Experiment gives AlN (F-43m) a smallest direct gap of 5.93 eV (film, spectroscopic ellipsometry). Within PBE+D3(BJ)-ATM, zinc-blende AlN (+1% (111) biaxial strain) is found to have a computed smallest direct gap of 3.927 eV. Within DFT (PBE), BaSrHf2O6 [P4/mmm] (+1.5% biaxial strain in the (001) plane, other dimensions held) is found to have a computed smallest direct gap of 3.980 eV. Within HSE06@PBE, HfZr3O8 [P-42m] is found to have a computed smallest direct gap of 6.258 eV. Ga5AlP6 [Cm, monoclinic] (+4.5% (001) biaxial strain) was studied in HSE06@PBE, where its computed smallest direct gap equals 1.622 eV. GeSiO4 [Cmmm, orthorhombic] (-2% (100) biaxial strain) was studied in DFT (PBEsol), where its computed smallest direct gap equals 3.584 eV. CdSnO2 [P4mm, tetragonal] was studied in PBE0@PBE (remark: doubtful: the step to a band edge, which was taken from another method's bands, may not hold here), where its computed smallest direct gap equals 1.980 eV. In the lab, BaZrO3 (Pm-3m) shows a smallest direct gap of 5.3 eV (cubic perovskite, Gamma-Gamma). Within GW (G0W0 from PBE), cubic BaZrO3 [Pm-3m, cubic] is found to have a computed smallest direct gap of 4.818 eV. Within HSE03, InGaScN3 [I4mm] is found to have a computed smallest direct gap of 1.498 eV. Sn2ZrS6 [P-3m1, trigonal] was studied in HSE06@PBE, where its computed smallest direct gap equals 2.574 eV. K2ClBr [R-3m, rhombohedral] (+1.6% (0001) biaxial strain) was studied in DFT (PBE), where its computed smallest direct gap equals 4.462 eV. Within DFT (PBE), CdZnGa4O8 [F-43m, cubic] (-2.4% [110] uniaxial strain) is found to have a computed smallest direct gap of 2.057 eV. Within GW (G0W0 from PBE), GeTiO3 [Pm-3m] (remark: doubtful: the step to a band edge, which was taken from another method's bands, may not hold here) is found to have a computed smallest direct gap of 3.265 eV.